Simulation summary

We ran a mean-field microkinetic model on RPBE//rev-vdW-DF2 (worse than guessing on published processes) on thermal atomic layer deposition of TaSi₂ from TaCl₅ followed by SiH₃CH₃ on the Si-terminated TaSi₂(101̄2) surface (doses: 10 Pa for 2 s then 100 Pa for 10 s, with 5 s purges) (remark: this model missed its lab check; some by-products' volatility is assumed; saturation is unsure, as dense layers rebuild the surface; no growth of TaSi2, with solid TaC favoured; that may be false, as this functional puts deposition too far uphill) and found that its net per-cycle Si growth at 100 °C is 0.00 atoms/nm² and its net per-cycle Ta growth at 100 °C is 0.00 atoms/nm².

We ran PBEsol on rutile TiO2 with 3 Te for Ti in 8 formula units (one quasi-random cell, stress-free, space group C2, the ideal rutile cell's axes a ≤ b, single domain at 0 K and fixed strain) (remark: the same calculation in r2SCAN+rVV10 missed its lab check; the cell is polar, so this may be a frozen ferroelectric's response; undoped rutile TiO2 comes out much too soft) and found that its lowest eigenvalue of ε(0) is 13.7, its intermediate principal static relative permittivity is 76.8 and its static dielectric constant ε_s (largest principal component) is 92.9.

When the removal of one surface atom as SiF4(g) on hydroxylated (0001) surface of α-quartz SiO₂, initially with 9.7 geminal silanol groups nm⁻², after adsorbing 2.8 HF nm⁻² (1.44 nm² cell) is calculated with RPBE//r2SCAN+rVV10 (remark: not checked against measurements; an upper bound), the lowest removal energy found among the sites, with any ligands supplied by the surface is 11.67 eV.

When a surface Ir atom (bonded to 9 Ir, and to O of the adsorbate; level with the adsorbate-free surface's top heavy atom) beside reacted SOCl2 (split into OS (on Ir) and 2 × Cl (on Ir)) on bare Ir(111) (coverage 0.98 per nm²) is calculated with r2SCAN ΔSCF on r2SCAN+rVV10 geometries (remark: other products may be lower), the iridium 4f7/2 electron binding energy below the Fermi level after calibration against a single experimental peak is 60.67 eV, the iridium 4f7/2 core-electron binding energy shift (ΔCEBE) from the same level in the substrate is -0.14 eV, the initial-state contribution to the substrate-referenced iridium 4f7/2 binding-energy shift is -0.20 eV and the final-state contribution to the Ir 4f7/2 core-level shift relative to the substrate peak is 0.06 eV.

We ran PBE0-D3(BJ)/SMD//B3LYP-D4 with no outer waters on the aqueous conversion of [Sr(C6H4O2)(H2O)6] (distorted dodecahedral, singlet, ligand bound by 2 phenolic O) to [Sr(C6H5O2)(OH)(H2O)6] (capped square antiprismatic, singlet, ligand bound by 1 phenolic O and 1 phenolic OH, protonated at coordinated phenolic O) (balanced by liquid water; ligand, in any protonation state: catecholate) (remark: not checked against measurements) and found that its standard Gibbs free energy change at 25 °C is 29.6 kJ mol⁻¹.

When the reaction CH3C(CH)OH* → CH2C(CH)OH* + H* on Ni(111) is calculated with harmonic transition-state theory on optB88-vdW//rev-vdW-DF2 (remark: the same calculation in rev-vdW-DF2 missed its lab check on barriers), the log10 of the forward rate constant in s⁻¹ at 200 °C is 5.8, the log10 of the forward rate constant in s⁻¹ at 300 °C is 7.0, the log10 of the forward rate constant in s⁻¹ at 400 °C is 7.8 and the log10 of the reverse rate constant in s⁻¹ at 300 °C, per site at unit coverages is 6.5.

We ran PBEsol on r2SCAN+rVV10 geometries on a freestanding (111)-oriented cubic Fm-3m ZrO₂ thin film with a thickness of 4 cation layers (bare, held to its symmetry) (remark: not checked against measurements; keeps its phase only while its symmetry is held) and found that its surface energy per unit area (mean of both faces) is 1.02 J/m^2, its relative energy with the bulk monoclinic (P21/c) phase set to zero is 499.5 meV per cation and its abs. face-to-face vacuum-level offset is 0.00 eV.

We ran transition-state theory on optB88-vdW//r2SCAN+rVV10 on the reaction MoOCl4 → MoCl4* + O* at a full inhibitor layer of butylphosphonic acid (bound by BuPO3H2 → PC4H10O3* + ½ H2; 5.9 per nm²) on clean Mo(110) surface (1.54 nm² cell, gas at 10 Pa) (remark: not checked against measurements; each molecule is taken to wait as the bound ion; from a constrained structure, not a true saddle; its electronic state is in doubt; other bonds change too; the adsorbed precursor is ionized, so this holds only at about one per cell; the inhibitors move aside, over an unknown barrier; the top may be a constrained point on the way into the layer; with estimated vibrations) and found that its base-10 logarithm of the unimolecular rate constant from the adsorbed state in s⁻¹ at 400 °C is -54.6.

When the reaction HfCp(NMe2)3 → C11H22HfN3* + H* (by C-H scission; HfCp(NMe2)3 = (cyclopentadienyl)tris(dimethylamido)hafnium) at a full inhibitor layer of 3-hexyne (bound by hexyne → C6H9* + ½ H2; 2.7 per nm²) on clean Cu(111) surface (1.48 nm² cell, gas at 10 Pa) is calculated with transition-state theory on r2SCAN+rVV10 (remark: not checked against measurements; an unconfirmed saddle; the inhibitors move aside, over an unknown barrier; with estimated vibrations), the Arrhenius activation energy for reaction from the adsorbed state (250 °C) is 1.55 eV, the log10 of the pre-exponential factor for the reaction from the adsorbed state in s⁻¹ at 250 °C is 12.7, the base-10 logarithm of the unimolecular rate constant from the adsorbed state in s⁻¹ at 250 °C is -2.2 and the log10 of the reactive sticking probability at 250 °C is -14.2.

When an O atom (bonded to 1 In, 1 Ga and 1 Zn; 3.50 Å from the defect) at interstitial H (charge -1; as a hydroxyl; nearest metals Zn at 2.5 Å, In at 2.7 Å, Ga at 2.8 Å, In at 2.8 Å and In at 3.0 Å) in a-InGaZnO (In:Ga:Zn = 1:3:2) is calculated with r²SCAN (remark: not checked against measurements; a learned potential made the glass; metals trap two of the electrons, and in HSE06 such forms are almost never as stable as charge +1; includes a lasting rearrangement of the glass; without the cell's charged background, about 0.2 eV higher per unit of positive charge; with the core hole its sign may differ), the initial-state ΔBE(O 1s) vs. the O mean in the defect-free film is 0.26 eV and the ΔE_B(O 1s, initial state) with respect to the same site in the defect-free cell is 0.13 eV.

We ran HSE06-D3(BJ)//r2SCAN+rVV10 on the reaction SiH4(g) → SiH3* + H* (dissociative adsorption) at two neighbouring rebonded atoms at a step's foot (bare Si and bare Si) on clean Si(001)-2×1 with rebonded SB steps (4.73 nm² cell) (remark: r2SCAN+rVV10 missed its lab check on barriers; the steps were kept buckled, though a level form with spins is lower in some methods) and found that its E_a (relative to the adsorbed state) is 0.18 eV and its E_TS relative to separated reactants is -0.37 eV.

When off-center N on the Co site in cubic CoSi (space group P2₁3) is calculated with r²SCAN (remark: not checked against measurements), the formation energy relative to the most stable N site in the extreme Co-rich limit, where a native defect has zero formation energy is 1.35 eV, the formation energy relative to the most stable N site in the extreme Si-rich limit, where a native defect has zero formation energy is 0.00 eV and the ΔE_f relative to the most stable N site (midpoint chemical potentials) is 0.10 eV.

When a freestanding (1̄11)-oriented monoclinic HfO₂ (P21/c) thin film with a thickness of 5 cation layers (with 6 H2O taken up on each face per 44 Å² cell) is calculated with r2SCAN on r2SCAN+rVV10 geometries (remark: not checked against measurements), the energy with respect to the bulk monoclinic (P21/c) phase and isolated H₂O at 0 K is -243.1 meV per cation.

When the reaction NH2* → NH* + H* on Ni-terminated δ-Ni2Si(100) (axes b < a < c) is calculated with optB88-vdW//rev-vdW-DF2 (remark: the same calculation in rev-vdW-DF2 missed its lab check), the forward activation barrier from the adsorbed reactant is 1.57 eV.

When the dissociative attachment process e + FeF₂(CO)₄ → F + FeF(CO)₄⁻ in the gas phase is calculated with PBE0-D3(BJ)//ωB97X-D3(BJ) (remark: not checked against measurements; the double hybrid and the other functionals disagree; a ground state's spin is unsure), the thermochemical threshold at 0 K is 0.81 eV.

When an N atom (in NH2; bonded to 2 H, and to 2 Rh of the surface; one of 2 alike) of the adsorbed product of the step N2H4 → NH2* + NH2* (N2H4 dissociates at its N-N bond) on clean Rh(111) surface (coverage 1.01 per nm²) is calculated with r2SCAN ΔSCF on r2SCAN+rVV10 geometries (remark: not checked against measurements; the product may have lower forms), the chemical shift of the nitrogen 1s binding energy relative to N with 2 H and one N as neighbours in N₂H₄ vapour after adding the work function of the surface without adsorbate is -2.78 eV, the initial-state (IS) contribution to the N 1s core-electron binding energy (CEBE) shift from N coordinated by 2 H and one N in gaseous N₂H₄, corrected by adding the adsorbate-free substrate's work function is 1.66 eV and the final-state relaxation component of the N 1s chemical shift referenced to N bonded to 2 H and N in the free N₂H₄ molecule after adding the work function of the surface without the adsorbate is -4.44 eV.

We ran LDA on planar-constrained hexagonal h-AlN with 8.33% of the cations replaced by B (clamped to the wurtzite phase's (0001) plane at -3% biaxial strain, one quasi-random Al44B4N48 cell) (remark: not checked against measurements) and found that its total energy difference with respect to the wurtzite-phase film is 591.8 meV per formula unit.

We ran r²SCAN on ZrNiH (space group Cmcm) (axes a < c < b) and found that its lattice parameter a is 3.361 Å, its lattice constant b is 10.493 Å and its c lattice constant is 3.898 Å. As measured, it has a = 3.367, b = 10.313, c = 4.063 Å (diffraction, on the paper's own axes).

We ran scalar-relativistic MP2 on a neutral Al atom interacting with a neutral Pd atom in vacuum (lowest electronic state found, relative to the separate atoms) (remark: not checked against measurements) and found that its V(r = 1.1 Å) is 59.07 eV, its V(r = 1.2 Å) is 35.66 eV, its V(r = 1.3 Å) is 21.14 eV, its V(r = 1.4 Å) is 12.01 eV, its V(r = 1.5 Å) is 6.188 eV and its V(r = 1.6 Å) is 2.436 eV.

We ran r2SCAN ΔSCF on r2SCAN+rVV10 geometries on a surface Ga atom (bonded to 4 O, and to C of the adsorbate; 0.9 Å below the adsorbate-free surface's top heavy atom) beside intact adsorbed InCp on OH-terminated amorphous InGaZnO₄ (6.9 OH nm⁻²) (coverage 0.86 per nm²) (remark: its lab check passed, but had no case like this; one small patch, and a learned potential made the glass; the surface is metastable, as it has a lower form; partly dissociated, with a bond stretched by over 18%; its calibration, in a metal, may not carry over) and found that its binding energy E_b of the gallium 2p3/2 level with respect to the vacuum level of the surface without adsorbates (calibrated to one measured line) is 1121.80 eV.

We ran B2GP-PLYP-D3(BJ)//ωB97X-D3(BJ) on the gas-phase dissociative electron attachment e⁻ + ZnMe(SH) → ZnMe + SH⁻ (remark: not checked against measurements) and found that its thermochemical threshold at 0 K is 1.47 eV.

We ran r2SCAN+rVV10 on CF₂ adsorbed on monolayer WSe₂ (freestanding) (coverage 0.66 per nm², intact) and found that its minimum nonbonded C(ads)···Se(surf) distance is 3.05 Å and its largest C-F bond length change, adsorbed minus free molecule is 0.004 Å.

When wurtzite ZnO with Sr on 25% of the cation sites (stress-free, one quasi-random Zn36Sr12O48 cell) is calculated with HSE06 (remark: not checked against measurements), the lattice parameter a is 3.426 Å and the c-axis lattice constant is 5.387 Å.

We ran r2SCAN+rVV10//rev-vdW-DF2 on the elementary step HCN* + * → CH* + N* on Ru(101̄1) (remark: the same calculation in rev-vdW-DF2 missed its lab check) and found that its forward activation barrier from the adsorbed reactant is 0.82 eV and its apparent activation energy relative to the gas-phase reactant is -1.84 eV.

We ran r²SCAN on Sb_{Hf} in tetragonal HfSiO₄ (space group I4₁/amd) (in its lowest form at each charge) (remark: not checked against measurements) and found that its lowest principal elastic dipole moment at charge -1 and E_F = E_v (positive sign: defect expands the lattice) is 16.5 eV, its intermediate principal value of the force dipole tensor (elastic dipole, positive for dilation of the crystal) in the -1 charge state, E_F at the valence band top is 16.5 eV and its highest principal component of the elastic dipole tensor, P_max (charge state -1, Fermi level at the valence band maximum, positive for expansion of the host) is 17.8 eV.

We ran HSE06 on the (N_{O}–v_{O}) defect complex in monoclinic ordered Hf₀.₅Zr₀.₅O₂ (space group Pc) (polar orthorhombic phase, Hf and Zr in alternate (001) planes, charge 0, spin 1/2, on the O site with 1 Hf and 2 Zr at a mean 2.11 Å and the O site with 2 Hf and 2 Zr at a mean 2.19 Å, about C1 symmetry, nucleus: Hf with 6 O at 2.06 to 2.27 Å and 1 N at 2.15 Å, 6.1 Å from the atom with the most spin) (remark: the isotropic part lacks core polarization) and found that its ¹⁷⁷Hf A-tensor eigenvalue of smallest magnitude is 23.8 MHz, its principal component of A(¹⁷⁷Hf) with the second-largest magnitude is 24.7 MHz and its ¹⁷⁷Hf A-tensor eigenvalue of largest magnitude is 26.9 MHz.

We ran harmonic transition-state theory on rev-vdW-DF2 on Hf(NH)Br₂(a) → HfBr₂(a) + NH(a), HfN(100), Hf/N termination (remark: this method missed its lab check on barriers; the program warned about an electronic state) and found that its log10 of the forward rate constant in s⁻¹ at 200 °C is -9.4, its log10 of the forward rate constant in s⁻¹ at 300 °C is -5.4, its log10 of the forward rate constant in s⁻¹ at 400 °C is -2.7 and its log10 of the reverse rate constant in s⁻¹ at 300 °C, per site at unit coverages is 7.8.

We ran r2SCAN + T-matrix and Boltzmann transport on S_{Ge} in zinc-blende Ge₀.₅Si₀.₅ (ordered model, charge +1, 1 unpaired electron, no free-carrier scattering) (remark: this method missed its lab check on dopants that give free carriers; leaves out scattering by the defect's spin or reorientation; rough, as its electronic state depends on the k-points; the real, disordered material conducts heat much less well; its structure depends on the supercell's size) and found that its n_defect for a 10% reduction in κ_L at 300 K is 3.8e+18 cm^-3 and its n_defect for a 50% reduction in κ_L at 300 K is 5e+19 cm^-3.

We ran ωB97M-V/SMD//B3LYP-D4 on the transition state in the aqueous cleavage of the Ge-H bond of GeH(GeH3)2-H (a cluster model of germanium) by F⁻ with NH4⁺ (3 further explicit waters, etchant at 1 mol/L, its parts already together, direct path with no adduct; at this point: Ge-F forms, Ge-H breaks and H transfer) and found that its Ge–H(leaving group) Wiberg bond index is 0.23, its IAO partial charge of the central Ge is 0.52 e, its IAO partial charge of the leaving hydrogen atom is -0.27 e and its Ge-F WBO (bond being formed) is 0.45.

We ran PBE0-D3(BJ)//ωB97X-D3(BJ) on the reactant complex of the gas-phase oxidative addition CuCl + H2O → CuH(OH)Cl (singlet) (remark: not checked against measurements) and found that its enthalpy relative to the separated reactants at 298 K is -106.4 kJ mol⁻¹.

We ran r²SCAN on Rhᵢ in 4H-SiC (space group P6₃mc) (net spin 0 μB at charge +3 and 1 μB at charge +2) (remark: this method missed its lab check) and found that its (3+/2+) level relative to the valence band maximum is 0.32 eV and its (3+/2+) level's depth below the conduction band minimum is 2.29 eV.

We ran transition-state theory on r2SCAN+rVV10 on the ligand transfer F* + Al(CH3)3 → CH3* + AlF(CH3)2, which hands CH3 to a top Si atom (originally bonded to 3 N and 1 F) on β-Si3N4(0001) with 6.0 F and 6.0 NH per nm² (1.50 nm² cell) (remark: this method missed its lab check on barriers; a higher saddle may lie on the way) and found that its log10 of the rate of passing over the activation barrier in s⁻¹ per available site, gas reactant at 1 Torr, 150 °C is -11.7, its log10 of the rate of passing over the activation barrier in s⁻¹ per available site, gas reactant at 1 Torr, 250 °C is -9.8, its log10 of the rate of passing over the activation barrier in s⁻¹ per available site, gas reactant at 1 Torr, 350 °C is -8.5, its common logarithm of the elementary-step rate constant in s⁻¹ at 150 °C, referenced to the adsorbed state is -6.7, its common logarithm of the elementary-step rate constant in s⁻¹ at 250 °C, referenced to the adsorbed state is -3.3 and its common logarithm of the elementary-step rate constant in s⁻¹ at 350 °C, referenced to the adsorbed state is -1.1.